Benchmark for InBi (P4/nmm)

Volume
- measured: 29.88 Å³/atom (diffraction)
- calculated, MS2: 29.08 Å³/atom
- calculated, r²SCAN+rVV10: 30.49 Å³/atom
- calculated, DFT-r2SCAN: 31.53 Å³/atom
- calculated, PBE+D3: 30.55 Å³/atom
- calculated, DFT-PBEsol: 29.2 Å³/atom
- calculated, RPBE: 32.81 Å³/atom
- calculated, WC: 30.02 Å³/atom
- calculated, HSE06+D3(BJ): 28.19 Å³/atom
- calculated, r²SCAN+D3(BJ): 30.5 Å³/atom
- calculated, DFT-PBE: 31.3 Å³/atom
- calculated, HSEsol: 29.35 Å³/atom
- calculated, DFT-HSE06: 30.56 Å³/atom
- calculated, revPBE: 31.71 Å³/atom
- calculated, DFT (LDA): 28.62 Å³/atom

Thermal expansion at 300 K
- measured: 60 10⁻⁶/K (along a, 300 K)
- measured: 61 10⁻⁶/K (B10 tetragonal, in the basal plane, 293 K)
- measured: -86 10⁻⁶/K (along c, 300 K)
- measured: -85 10⁻⁶/K (B10 tetragonal, along c, 298 K)
- calculated, r²SCAN+rVV10: 12.8 10⁻⁶/K

Grüneisen parameter at 300 K
- measured: 0.6 (B10 tetragonal, 298 K, approximate value)
- calculated, r²SCAN+rVV10: 0.93

Lattice constant c
- measured: 4.773 Å (tetragonal PbO (B10) type, X-ray diffraction)
- measured: 4.78 Å
- measured: 4.784 Å (tetragonal)
- measured: 4.781 Å (tetragonal PbO (B10) type, X-ray diffraction)
- calculated, PBE+D3(BJ): 4.888 Å
- calculated, DFT-PBEsol: 4.881 Å
- calculated, DFT-PBE: 5.086 Å
- calculated, DFT-r2SCAN: 5.31 Å
- calculated, r²SCAN+D3(BJ): 5.211 Å

Debye temperature
- measured: 120 K (single crystal, calorimetric, adiabatic heat-pulse calorimetry)
- measured: 139.8 K (calorimetric, low-temperature specific heat)
- measured: 140 K (B10 tetragonal, calorimetric, low-temperature limit)
- calculated, PET-OMat-S (machine-learned potential): 121.8 K
- calculated, r²SCAN+rVV10: 148 K
- calculated, MACE-MPA-0 (machine-learned potential): 119.3 K